Simulation summary

Mn$_5$Si$_2$ (C2/m) by DFT-r2SCAN (remark: doubtful) → mean atomic volume 11.4 Å³/atom; vs observed: Mn5Si2 (P41212): volume = 12.35 Å³/atom (diffraction)
NbPt (Pmma) by DFT-r2SCAN → mean atomic volume 16.2 Å³/atom
Re$_2$Pt$_2$Se$_5$Te$_3$ (P3m1) by r2SCAN+rVV10 (remark: doubtful) → mean atomic volume 23.1 Å³/atom
Cd$_4$SSe$_3$ (Pmm2) by MACE-MPA-0 (machine-learned potential) → mean atomic volume 29.2 Å³/atom
Mn$_8$O (Fm$\bar{3}$m) by DFT-PBEsol (remark: doubtful) → mean atomic volume 10.1 Å³/atom
La$_2$Sc$_4$As$_2$S (Cm), (001) biaxial strain, ε = -1.6% by DFT-r2SCAN → mean atomic volume 23.8 Å³/atom
TiCo$_2$NiSi$_5$ (P3m1) by MACE-MPA-0 (machine-learned potential) → mean atomic volume 13.6 Å³/atom
Ba4SnGeBi4 (Cm) by DFT-r2SCAN → mean atomic volume 38.8 Å³/atom